ThNiIn [P-62m] | DFT (r2SCAN) | mean atomic volume: 21.4 Å³/atom
Hf₃NbN₄ [Pm3̄m, No. 221] | RPBE | mean atomic volume: 11.7 Å³/atom
FeCo₃ [P2/m, No. 10] | SevenNet-0 (machine-learned potential) | mean atomic volume: 10.6 Å³/atom
Mg₂ZnO₃ [P3̄m1, No. 164] | MACE-MPA-0 (machine-learned potential) | mean atomic volume: 9.8 Å³/atom
La2Pd4Ga3Al3 [P6/mmm] | DFT (PBEsol) | mean atomic volume: 18.1 Å³/atom
Ti₂ZrCN₂ [I4/mmm, No. 139] | DFT (r2SCAN) | mean atomic volume: 10.8 Å³/atom
ordered Cd₀.₅Zn₀.₅Cl₂ [C2/m, No. 12] | MACE-MPA-0+D3(BJ) (machine-learned potential) | mean atomic volume: 23.1 Å³/atom
Al₂O₃ [R3̄, No. 148] | DFT (PBEsol) | mean atomic volume: 9.0 Å³/atom [experiment: Al2O3 (R-3c): volume 8.47 Å³/atom (diffraction)]
Sc₂TiSiO₇ [Cm, No. 8] | SevenNet-l3i5 (machine-learned potential) | mean atomic volume: 12.6 Å³/atom
MoSeTe [C2/m, No. 12] | PET-MAD-S 1.6+D3(BJ) (machine-learned potential) | mean atomic volume: 23.1 Å³/atom
InGa₅P₃As₃ [P31m, No. 157] | GFN1-xTB (tight binding) | mean atomic volume: 23.4 Å³/atom
Pb₃Sn₂GeP₆ [P31m, No. 157] | r²SCAN+D3(BJ) | mean atomic volume: 29.3 Å³/atom
AgPd₃Zn₄ [R3̄m, No. 166] | SevenNet-0 (machine-learned potential) | mean atomic volume: 15.4 Å³/atom
Ga₂Al₂GeO₈ [C2/m, No. 12] | DFT (r2SCAN) | mean atomic volume: 10.2 Å³/atom
Zn2TeSe [C2] | DFT (PBEsol) | mean atomic volume: 25.1 Å³/atom
orthorhombic NiGe [Pnma] | SevenNet-l3i5 (machine-learned potential) | mean atomic volume: 13.6 Å³/atom [experiment: volume 13.40 Å³/atom (diffraction)]